With r2SCAN, we obtain for a neutral carbon antisite on the silicon site (3-fold site) in CGeSi₂ in #160 (28-atom cell, from the pure elements) (remark: doubtful) a formation energy of 5.7 eV. With MACE-MPA-0 (machine-learned potential), we obtain for a neutral iron antisite on the silicon site in CoFeLa₂Si₂ in #115 (24-atom cell, from the pure elements) a formation energy of 2.5 eV. Calculations on a 2D form of vanadium(IV) selenide in #164 (2 layers) with LDA (remark: not the ground state) yield a density of states within about 0.2 eV of the Fermi level of 0.768 states/eV per atom and a largest spin moment on one atom of 0.000 μB. With LDA, we obtain for oxygen substituting for nitrogen in rock salt zirconium(III) nitride (1 in 16) (remark: doubtful: it includes the strain energy of another functional's geometry) a substitution energy of -1.6 eV. With PBE, we obtain for the (010) surface of Ba2BiTaO6 in C2/m (6.1 Å film) an electron affinity of 2.3 eV. Calculations on AgAu₃Cd₄Sb₄ in #215 with LDA (remark: doubtful) yield a density of states within about 0.4 eV of the Fermi level of 0.345 states/eV per atom. Calculations on tin substituting for iridium in rutile iridium(IV) oxide (1 in 8) with PBE (remark: doubtful: it includes the strain energy of another functional's geometry) yield a substitution energy of -1.0 eV. With WC, we obtain for CoZn in #194 a magnetic moment of 0.7 μB per atom. Calculations on lithium substituting for cadmium in CdMgSSe in #156 (1 in 9) with PBEsol yield a substitution energy of 0.4 eV. Calculations on NiPdSi in #157 with LDA yield a lattice constant a of 6.002 Å and a lattice constant c of 3.459 Å. Calculations on calcium magnesium disilicate in #148 with PBEsol yield a density of 3.217 g/cm³, a mean distance to the nearest neighbour of 1.855 Å, a lattice constant a of 4.809 Å, a lattice constant c of 16.74 Å and a mean distance from Si to its 3 nearest neighbours of 1.771 Å. Experimentally, CaMgSi2O6 (diopside, C2/c) has a density of 3.277 g/cm³ (298 K, X-ray diffraction). Calculations on a neutral C-on-Ge antisite (next to 4 C) in GeSiC in P3m1 (24-atom cell) with rVV10 yield a density of states within about 0.4 eV of the Fermi level of 0.217 states/eV per atom. Calculations on a (100) film of Ga4AlP5 (about 9 Å thick ({310} on the underlying cubic axes), with In for the outermost Ga) with RPBE+D3+SOC yield an electron affinity of 3.1 eV. With PBEsol, we obtain for CoPd in R-3m a density of states within about 0.2 eV of the Fermi level of 1.104 states/eV per atom, a mean Fermi velocity of 3.530 10⁵ m/s, a spin polarisation near the Fermi level of -74.33 % and a largest spin moment on one atom of 1.890 μB. In the lab, CoPd (alloy, Fm-3m) shows an ordered moment of 2 μB (for Co, neutron diffuse scattering). Calculations on the (100) surface of GeIrPd in #129 (5.8 Å film) with PBE yield a work function of 4.9 eV. With PET-OMat-S (machine-learned potential), we obtain for the (010) surface of AgAlSeTe in #9 (13.2 Å film) a surface energy of 0.2 J/m².